* Cs2SiF6 (space group Fm-3m): HSE06@PBE computed electronic band gap 9.1 eV
* monoclinic Bi4S3Te3 (space group P2/m, monoclinic): PBE+D3(BJ) (remark: without LO-TO splitting) highest optical phonon frequency at Γ 228 cm-1
* hexagonal MnNa6P4 (space group P63mc, hexagonal): PBE formation energy -0.3 eV per atom
* LaNdO3 (space group P3m1), -1% biaxial strain in the (0001) plane: PBE out-of-plane strain normal to (0001) 1.128 %
* tetragonal Ba3Bi2O6 (space group I4/mmm, tetragonal), constrained to the Ba3In2O6 lattice: optB86b-vdW computed minimum direct band gap 0.960 eV
* LiCoF4 (space group P21/c), +2% uniaxial strain along [100]: PBE (remark: not the ground state) unit-cell parameter a 5.615 Å, b 4.736 Å, c 5.644 Å, crystallographic density Dx 3.472 g/cm³, mean nearest-neighbor separation 1.929 Å, shortest Li–neighbor distance in the first coordination shell 2.027 Å [expt.: LiCoF4 (P21/c): a = 5.435, b = 4.653, c = 5.539 Å (170 K, neutron powder diffraction, on the paper's own axes)]
* trigonal CdHgMgSe3 (space group P3m1, trigonal): r2SCAN+rVV10 bulk modulus K 52 GPa
* cubic GaIn3P4 (space group P-43m, cubic), biaxially strained by -2.4% in the (111) plane: SevenNet-l3i5 (machine-learned potential) mean atomic volume 24 Å3/atom
* monoclinic N4TiV2Zr (space group P2/m, monoclinic): MACE-MPA-0 (machine-learned potential) (remark: without LO-TO splitting) highest optical phonon frequency at Γ 557 cm-1
* monoclinic Fe4O15Sr6Y2 (space group C2, monoclinic): PBE+U mean atomic volume 16 Å3/atom
* CsCl-type caesium iodide (space group Pm-3m, cubic): PBE+D3(BJ) mean electronic dielectric constant ε∞ 3.348, directionally averaged long-wavelength refractive index 1.830, birefringence n∥ − n⊥ relative to the optic axis 0.000 [expt.: electronic permittivity = 3.03 (CsCl type), refractive index = 1.79 (emission peak 550 nm)]
* KNbO3 (space group Pm-3m), on the lattice of RbNbO3: WC (remark: doubtful) hole conductivity effective mass (directional harmonic mean) 1.498 mₑ
* PbSi7C8 (space group P3m1): r2SCAN computed minimum direct band gap 0.922 eV
* hexagonal Mo2SSe3 (space group P-6m2, hexagonal), biaxially strained by +0.75% in the (0001) plane: LDA computed minimum direct band gap 0.814 eV
* cubic OSe3Zn4 (space group P-43m, cubic): SevenNet-l3i5 (machine-learned potential) mean atomic volume 20 Å3/atom
* monoclinic InSe4Ta (space group P2/m, monoclinic): PBE+D3(BJ) density of states N(E) averaged over approximately EF ± 0.2 eV 0.241 states/eV per atom
* tetragonal HfO6Pb2Zr (space group P4/mmm, tetragonal): PBE computed minimum direct band gap 2.368 eV
* wurtzite CdSe (space group P63mc), -1.6% biaxial strain in the (0001) plane: PW91 energy difference ΔE with respect to the unstrained lattice 3.342 meV atom⁻¹, average in-plane normal stress (+ tensile, − compressive) -1.204 GPa
* trigonal S5Se3V2W2 (space group P3m1, trigonal): PW91 net magnetic moment μ 0.1 μB per atom
* tetragonal Au4ClN (space group I-4m2, tetragonal), at 16 GPa: PBEsol mean atomic volume 16 Å3/atom
* Sc5Y2N7 (space group C2/m): PBE (remark: doubtful: it includes the strain energy of another functional's geometry) formation energy -1.8 eV per atom
* rhombohedral Cu4Ru (space group R-3m, rhombohedral): PET-OMat-S (machine-learned potential) lowest zone-center optical phonon frequency (negative if imaginary) 65.85 cm-1
* cubic columbium carbide (NbC) (space group Fm-3m, cubic), constrained to the ZrC lattice: PET-MAD-S 1.6 (machine-learned potential) (remark: without LO-TO splitting) highest optical phonon frequency at Γ 345 cm-1 [expt.: unstrained NbC (Fm-3m): zone-centre TO phonon = 17 THz (zone-centre optical mode, TO and LO not distinguished)]
* monoclinic S5Se3Sn4 (space group Cm, monoclinic): PBE+D3(BJ) mean atomic volume 24 Å3/atom